Calculated properties

PBE0 predicts that monoclinic InCu7O4 in P2/m (-1.5% equibiaxial strain in (100)) has a computed smallest direct gap of 2.504 eV.
HSE06@PBE predicts that monoclinic ZrO2 in P2_1/c (-1.5% equibiaxial strain in (001)) has a computed smallest direct gap of 5.699 eV. In experiments on unstrained ZrO2 (monoclinic, P21/c), the smallest direct gap is 5.3 eV (electron energy loss spectroscopy).
HSE06@PBE predicts that trigonal ordered Ga0.5Al1.5BP3 in P31m has a computed smallest direct gap of 2.129 eV.
PBE+D3(BJ) gives ScBi2SbTe6 in R3m (+2.4% biaxial strain in the (0001) plane) a computed smallest direct gap of 0.314 eV.
GGA-PBEsol predicts that LaScTa2O8 in Cm (-0.75% uniaxial strain along [001]) has a computed smallest direct gap of 3.683 eV.
PBE0 gives K3Cl2Br in P-3m1 (-1% biaxial strain in the (0001) plane) a computed smallest direct gap of 6.725 eV.
HSE06@PBE gives monoclinic ordered Hf0.5Zr0.5Se2 in P2_1/m (-2% uniaxial deformation along [100]) a computed smallest direct gap of 1.588 eV.
GW (G0W0@PBE) gives orthorhombic ordered AlSe0.5S0.5 in Pmn2_1 a computed smallest direct gap of 2.672 eV.
GGA-PBE predicts that Sc5Al3N8 in P2/m (Pm order with 46% unlike pairs) has a computed smallest direct gap of 0.486 eV.
PBE+D3(BJ) predicts that fluorite TiO2 in Fm-3m has a computed smallest direct gap of 1.842 eV. When TiO2 (anatase, I41/amd) is measured, the smallest direct gap is 3.5 eV.
HSEsol predicts that rhombohedral MgAl2HfO6 in R32 has a computed smallest direct gap of 5.359 eV.
HSEsol gives Ba4Zr2SnPbO12 in I4/mmm a computed smallest direct gap of 2.652 eV.
GW (G0W0@PBE) predicts that ScVAs2Br2 in Pm (+1% uniaxial strain along [010]) has a computed smallest direct gap of 1.081 eV.
GGA-PBEsol predicts that GeSi5N8 in Pm (+1.6% uniaxial strain along [100]) has a computed smallest direct gap of 3.980 eV.
HSE06+D3(BJ) predicts that Rb2Na2Se3S3 in Cm has a computed smallest direct gap of 1.285 eV.
HSEsol predicts that an atomically thin sheet of Bi2ScIn3Sb2Te12 (+3% in-plane biaxial strain) has a computed smallest direct gap of 0.582 eV.